Calculated properties

formula  symmetry  system  observed  method  remark  result
Sr2ZrO4 (Ruddlesden-Popper)  -  (001)-oriented film under +2% biaxial strain, space group P42/ncm, axes of the ideal Ruddlesden-Popper cell with a ≤ b  -  GGA-PBEsol  not checked against measurements  unit-cell dimension a 4.222 Å; b-axis length 4.222 Å; c-axis length 12.218 Å; V_cell/Z 108.91 Å3; mean interoctahedral B–X–B bond angle 169.7 deg
ZB GaN with O at 6.25% of the anion sites and charge-balancing vacancies at 2.08% of the cation sites  -  fully relaxed Ga47N45O3 supercell  -  LDA  not checked against measurements  a-axis length 4.455 Å
B-substituted GaN in the layered hexagonal phase, kept flat, with B at 16.7% cation-site occupancy  -  film constrained in plane to the (0001) net of the wurtzite phase, equibiaxial strain +1%, alloy modeled by one Ga40B8N48 SQS  -  r2SCAN+rVV10  not checked against measurements  a-axis length 3.101 Å; unit-cell parameter c 5.228 Å
CuAuSn  I4/mmm  -  -  r²SCAN  -  unit cell dimension a 4.1184 Å; c-axis length 12.7925 Å
211 MAX phase Nb2AlC  -  -  a = 3.107, c = 13.888 Å (X-ray diffraction)  r²SCAN  -  unit cell dimension a 3.1052 Å; c-axis length 13.949 Å
polar orthorhombic (Pca21) Hf0.5Zr0.5O2 with Lu on 6.25% of the cation sites and compensating vacancies on 1.56% of the O sites  -  (001) film, biaxial strain ε = -2%, one quasi-random cation arrangement in a Hf15Zr15Lu2O63 cell  -  r2SCAN+rVV10  not checked against measurements  a-axis length 5.150 Å; b-axis lattice constant 4.950 Å; unit-cell parameter c 5.155 Å
rutile TiO2 with 2 Al for Ti and 1 O vacancy in 12 formula units  -  one quasi-random cell, stress-free, space group P1, the ideal rutile cell's axes a ≤ b  -  LDA  not checked against measurements  unit-cell dimension a 4.523 Å; b-axis length 4.524 Å; c-axis length 2.921 Å; V_cell/Z 29.87 Å3; max(abs(α − 90°), abs(β − 90°), abs(γ − 90°)) 1.2 deg
rutile TiO2 supercell (8 formula units) with 1 Pb and 2 Ta substituting for Ti atoms  -  lowest-energy configuration in the search, zero-stress geometry, symmetry Cm, a ≤ b along the parent rutile axes  -  GGA-PBEsol  not checked against measurements  unit-cell dimension a 4.988 Å; b-axis length 4.988 Å; c-axis length 3.078 Å; V_cell/Z 37.79 Å3; max(abs(α − 90°), abs(β − 90°), abs(γ − 90°)) 9.0 deg
wurtzite AlN doped with 33.3% Er on the cation sites  -  stress-free, Al32Er16N48 SQS supercell, one configuration  -  GGA-PBEsol  not checked against measurements  a-axis length 3.338 Å; unit-cell parameter c 5.142 Å
TiS (titanium monosulfide)  P-6m2  -  a = 3.287, c = 3.21 Å (powder)  r²SCAN  -  unit cell dimension a 3.266 Å; c-axis length 3.212 Å
LuSi (lutetium monosilicide)  Cmcm  -  a = 4.15, c = 3.75 Å (on the paper's own axes)  RPBE  -  unit cell dimension a 4.1887 Å; cell length b 10.3639 Å; c-axis length 3.7868 Å
polar orthorhombic (Pca21) HfO2 with Sr on 9.38% of the cation sites and compensating vacancies on 4.69% of the O sites  -  stress-free, Hf29Sr3O61 SQS supercell, one configuration  -  r2SCAN+rVV10  not checked against measurements; the polar phase is strongly distorted  a-axis length 5.219 Å; b-axis lattice constant 5.099 Å; unit-cell parameter c 5.124 Å